zinc-blende cadmium(II) sulfide, [001] axis strained uniaxially by -1.5%; DFT-PBEsol; atomic volume 24.7 Å3/atom [experimental value: unstrained CdS (F-43m): volume 24.81 Å³/atom (diffraction)]